Simulation summary

MgCdHgS3 [C222]
functional: B3PW91
computed energy gap: 2.38 eV

Ti$_2$CuAl$_2$ [No. 160], ε_[0001] = -1%, uniaxial
functional: DFT-r2SCAN
computed energy gap: 0.00 eV

Ba$_4$SnH$_{10}$ [No. 87]
functional: M06-SX
computed energy gap: 1.83 eV

CdSnS [No. 11]
functional: DFT (LDA)
computed energy gap: 0.00 eV

ZrTeSe [No. 164], lattice parameters set to PdTeSe values
functional: HSE06+D3(BJ)
computed energy gap: 0.00 eV

Cu$_2$CoI$_4$ [No. 42], ε$_{biax}$ = +2.25% in the (001) plane
functional: DFT-HSE06
computed energy gap: 2.43 eV

1T-titanium diselenide [No. 164], at 4 GPa, starting from the octahedral 1T phase
functional: rev-vdW-DF2
computed energy gap: 0.00 eV
measured: TiSe2 (1T, normal state (1x1x1), P-3m1) at ambient pressure: band gap = 0.08 eV (300 K, ARPES)

SrTaO$_3$ [No. 140]
functional: DFT-r2SCAN
computed energy gap: 0.00 eV

TaW$_3$SSe$_7$ [No. 156], ε_[11$\bar{2}$0] = -1%, uniaxial
functional: HSE06+D3(BJ)
computed energy gap: 0.00 eV

Fe$_6$PtPd [No. 225]
functional: PBEsol+DMFT
computed energy gap: 0.00 eV

Ca$_4$Sn$_2$S$_3$O$_5$ [No. 6], ε$_{biax}$ = +1% in the (001) plane
functional: DFT-HSE06
computed energy gap: 1.88 eV

Cu$_2$PbS$_2$Te [No. 44], external pressure of 1 GPa
functional: DFT-HSE06
computed energy gap: 0.00 eV